SCAN predicts that dipotassium oxide (R-3m, No. 166) has a calculated minimum direct energy gap of 2.063 eV. sX-LDA predicts that Bi2Al2Te3S3 (Pm) has a calculated E_gap of 0.69 eV. r2SCAN meta-GGA predicts that LiAlSiGeO6 (P2, No. 3) ((010) in-plane biaxial strain of +0.5%) has a volume of 13.9 Å3/atom. DFT-LDA predicts that VPt3Se6Te2 (P3m1) has a spin polarisation of the electronic states near the Fermi level of 45.37 % and a max. atomic spin moment m_s of 1.515 μB. HSE06 hybrid DFT predicts that TiRhPtCu (Pmmm, No. 47) (3 GPa) has a calculated E_gap of 0.00 eV. vdW-DF-cx predicts that KBrF2 (R-3m, No. 166) has a m_e* of 1.20 m₀. r2SCAN meta-GGA predicts that Sc2In2As3F3 (C2, No. 5) has a mean As-site bond distance (CN = 4) of 2.671 Å. HSEsol+SOC predicts that Hf3Ti2In3 (Immm, No. 71) has a calculated E_gap of 0.00 eV. N12 gives Ba5Ga5Sn (P-6m2) a formation energy of -0.48 eV atom⁻¹. vdW-DF gives BaYCrNiO5 (P4mm, No. 99) a net magnetization of 0.29 Bohr magnetons per atom. r2SCAN meta-GGA gives Ba2BiTaO6 (Amm2) a formation energy of -2.68 eV atom⁻¹. DFT (PBEsol) predicts that fergusonite yttrium niobate (C2/c, No. 15) ((010) in-plane biaxial strain of -2.25%) has a volume of 11.8 Å3/atom. Experiment gives unstrained YNbO4 (C2/c) a volume of 12.36 Å³/atom (diffraction). PET-OMat-S+D3(BJ) (machine-learned potential) gives C22H12Se4 (P-1, No. 2) a volume of 11.3 Å3/atom. GFN1-xTB (tight binding) predicts that ZnRh7 (Fm-3m, No. 225) has a polycrystalline P-wave velocity of 4.907 km s⁻¹, a polycrystalline shear wave velocity of 2.660 km s⁻¹ and an elastic-constant Debye temperature T_D of 366.1 K. SevenNet-0 (machine-learned potential) gives lanthanum tantalate (P-4m2, No. 115) a formation energy of -2.96 eV atom⁻¹. OFR2 gives Hf3Mn2Ag (P4/mmm, No. 123) a formation energy of -0.16 eV atom⁻¹.